DFT results

[PET-OMAD-S (machine-learned potential)] L12 Ag3In: volume = 17.8 Å³/atom [expt.: volume 17.79 Å³/atom (diffraction)]
[B3LYP] CdZnO2 (space group P3m1, no. 156), N replacing O (next to 1 Cd and 3 Zn), dopant: N, 25% (remark: doubtful): net spin moment of the cell = 0.360 μB, largest spin moment on one atom = 0.201 μB
[r²SCAN] Ti3WSi8 (space group C2, no. 5), neutral W antisite on the Ti site (site 2 of 2), supercell size: 36 atoms: density of states within about 0.4 eV of the Fermi level = 0.378 states/eV per atom
[PET-OMat-S (machine-learned potential)] O3-type NaCrS2: volume = 18.1 Å³/atom [expt.: volume 17.77 Å³/atom (300 K, diffraction)]
[RPBE] CdZn3O4 (space group P3m1, no. 156), Cu replacing Zn (site 2 of 3), 1 in every 12 substituted (remark: doubtful: it includes the strain energy of another functional's geometry): substitution energy = 2.62 eV
[PBEsol] Mg8TeS3Se4 (space group R-3m, no. 166): formation energy = -1.25 eV/atom
[MACE-MPA-0 (machine-learned potential)] TaIrSi2 (space group Pmn21): volume = 14.1 Å³/atom
[PET-OMAD-S (machine-learned potential)] Li2IrIn (space group F-43m, no. 216), neutral In vacancy, 32-atom host supercell, chemical potentials taken from the elemental phases: formation energy = 2.51 eV
[PBE+D3(BJ)] In3Ga2As5 (space group Cm, no. 8), (0 1 0) surface, 4.2 Å slab: ionization potential = 5.04 eV
[PBEsol] Ti3W2Al11 (space group P4mm, no. 99), Sn replacing Al (site 1 of 7), dopant: Sn, 4.55%: density of states within about 0.4 eV of the Fermi level = 0.442 states/eV per atom
[MS2] Ru2Co5Ge2Si2 (space group P3m1, no. 156): density of states within about 0.4 eV of the Fermi level = 0.699 states/eV per atom, spin polarisation near the Fermi level = -14.89 %, largest spin moment on one atom = 1.775 μB
[AM05] Zr2Si (space group I4/mcm, no. 140) (remark: doubtful: it includes the strain energy of another functional's geometry): formation energy = -0.88 eV/atom [expt.: formation enthalpy -50 kcal/mol (CuAl2 type, 298 K)]